Computed values

We ran r2SCAN on the (001) facet of TiSiO4 in P-42_1m (thickness t = 17.1 Å) and found that its electron affinity is 3.16 eV.

When MgY2Sc in P4/mmm is calculated with optPBE-vdW, the elastic constant C13 is 38.79 GPa, the elastic constant C33 is 45.67 GPa, the elastic constant C44 is 32.23 GPa, the Poisson's ratio (Hill average) is 0.314, the longitudinal speed of sound in a polycrystal is 4.255 km/s and the transverse speed of sound in a polycrystal is 2.218 km/s.

We ran r2SCAN on the (10-11) facet of Nb3W4 in R-3m (thickness t = 7.7 Å) and found that its work function is 4.19 eV.

When As substituting for Cu in LaCuO3 in R-3c (1 in 8) is calculated with r2SCAN+SOC (remark: doubtful: it includes the strain energy of another functional's geometry), the substitution energy is -3.17 eV.

When P incorporated on the Se sublattice (P_Se) (site 2 of 4) in Hf2ZrSnSe8 in P2/m (substitution level 1/16) is calculated with r2SCAN+D3(BJ), the density of states within about 0.4 eV of the Fermi level is 0.280 states/eV per atom.

When ScNbB3 in Cmcm is calculated with r2SCAN, the lattice constant a is 3.425 Å, the lattice constant b is 19.66 Å and the lattice constant c is 3.125 Å.

When As incorporated on the Mg sublattice (As_Mg) (4-fold site) in Mg3Nb6O11 in P-3m1 (substitution level 1/6) is calculated with r2SCAN, the lattice constant a is 6.069 Å, the lattice constant c is 7.492 Å, the mean distance from the doped site to its 4 nearest neighbours is 2.026 Å and the change in volume per atom is 1.017 %.

When a neutral Ni-on-Al antisite (next to 10 Al and 2 Ni) in NiAl3 in Pmmm (32-atom cell) is calculated with r2SCAN, the density of states within about 0.4 eV of the Fermi level is 0.364 states/eV per atom.

When Au incorporated on the Ge sublattice (Au_Ge) in GeAs2Te4 in R-3m (substitution level 1/4) is calculated with r2SCAN+SOC (remark: doubtful: it includes the strain energy of another functional's geometry), the substitution energy is 0.37 eV.

When a neutral Ca-on-Sr antisite (site 1 of 2) in Sr3Ca4Zn in P4/mmm (32-atom cell, from the pure elements) is calculated with BEEF-vdW (remark: doubtful: it includes the strain energy of another functional's geometry), the defect formation energy is -0.04 eV.

When the (001) facet of Li2O in P4_2/mnm (thickness t = 4.6 Å) is calculated with rev-vdW-DF2, the ionization energy is 4.90 eV.

We ran PET-MAD-S 1.6 (machine-learned potential) on the (11-20) facet of SrAl2H2 in P-3m1 (thickness t = 13.5 Å) and found that its surface energy is 1.03 J/m2.

We ran PBEsol on Te incorporated on the B sublattice (Te_B) in Mg3BN3 in P6_3/mmc (substitution level 1/6) and found that its net spin moment of the cell is 1 μB and its largest spin moment on one atom is 0.166 μB.

When the (001) facet of CuWO4 in P2_1/c (thickness t = 7.9 Å) is calculated with r2SCAN (remark: not the ground state), the net moment is 0.17 μB/atom.

We ran PBEsol on ScBi3Se6 in P2_1/m and found that its lowest optical phonon at the zone centre (negative if imaginary) is 17.37 cm⁻¹.

We ran PBEsol on a neutral Zn-on-Mg antisite in SrMg2Zn9 in C2/m (36-atom cell, from the pure elements) and found that its defect formation energy is 0.72 eV.

When the (110) facet of HfTiTaPd in P4mm (thickness t = 11.4 Å) is calculated with HSE06, the theoretical band gap is 0.00 eV.

When S incorporated on the Cl sublattice (S_Cl) (3-fold site) in NaAgCl6 in P-1 (substitution level 1/24) is calculated with DD-r2SCANH, the theoretical widest gap near the Fermi level is 2.018 eV, the theoretical gap between filled and empty levels is 2.018 eV, the net spin moment of the cell is 1 μB and the largest spin moment on one atom is 0.665 μB.

When Mn substituting for Cr in L12 CrNi3 in Pm-3m (1 in 8) is calculated with r2SCAN, the density of states within about 0.4 eV of the Fermi level is 1.163 states/eV per atom, the spin polarisation near the Fermi level is 58.08 %, the net spin moment of the cell is 18.08 μB and the largest spin moment on one atom is 3.709 μB.

We ran optB86b-vdW on the (100) facet of SrAu2Zn2 in I4/mmm (thickness t = 6.3 Å) and found that its work function is 3.80 eV.

When SbTeI in C2/m is calculated with r2SCAN+D3(BJ), the theoretical widest gap near the Fermi level is 0.938 eV and the theoretical gap between filled and empty levels is 0.938 eV. In experiments on SbTeI (phase not stated), the optical gap is 1.25 eV (along c, light polarised E parallel to c).

When As incorporated on the Bi sublattice (As_Bi) in BiInS3 in Pnma (substitution level 1/8) is calculated with evGW0@r2SCAN, the theoretical widest gap near the Fermi level is 2.327 eV and the theoretical gap between filled and empty levels is 2.327 eV. Measurements on BiInS3 (Pnma) find a band gap of 1.3 eV (film, 500 nm, optical absorption).

When a sheet of GeAsSe in C2/m (N = 5 layers) is calculated with r2SCAN+D3(BJ), the cleavage energy is 0.39 J/m2.

When the (010) facet of CaAgGe2 in P2_1/m (thickness t = 6.4 Å) is calculated with HSE06, the density of states within about 0.2 eV of the Fermi level is 0.228 states/eV per atom.